Benchmark for Fe2P2O7 (P21/c)

Volume
- expt.: 11.11 Å³/atom (298 K, diffraction)
- calculated, PBEsol: 11.12 Å³/atom
- calculated, r²SCAN+U: 11.31 Å³/atom
- calculated, MACE-MPA-0 (machine-learned potential): 11.76 Å³/atom